DFT results

Formula & Space group & System & expt. & Theory & Remark & Total magnetic moment per atom [Bohr magnetons per atom] \\
\hline
SnNiPF & P4/mmm, tetragonal & at 12 GPa & - & TPSS & - & 0.2 \\
Co₂Pd intermetallic & P-3m1, trigonal & -3% biaxial strain in the (0001) plane & - & GGA-PBEsol & - & 1.2 \\
lanthanum iron aluminum oxide (La₃FeAl₂O₉) & Cmmm, orthorhombic & +1.5% biaxial strain in the (001) plane & - & GGA-PBEsol & doubtful & 0.3 \\
CrRbO2 & R-3m & at 10 GPa & - & vdW-DF-cx & - & 0.7 \\
Mn₂STe & Pm, monoclinic & - & - & GGA-PBEsol & - & 0.0 \\
inverse Heusler Mn2CoAl & F-43m & +2.4% biaxial strain in the (001) plane & unstrained Mn2CoAl (F-43m): saturation moment per atom 0.5 μB (polycrystal, 5 K, SQUID magnetometry) & r²SCAN & - & 2.0 \\
Sr2VPtO6 & P4/mmm & - & - & LAK & - & 0.1 \\
sodium cobalt zirconium chloride (NaCoZr₂Cl₁₁) & C2/m, monoclinic & - & - & GGA-PBEsol & - & 0.2 \\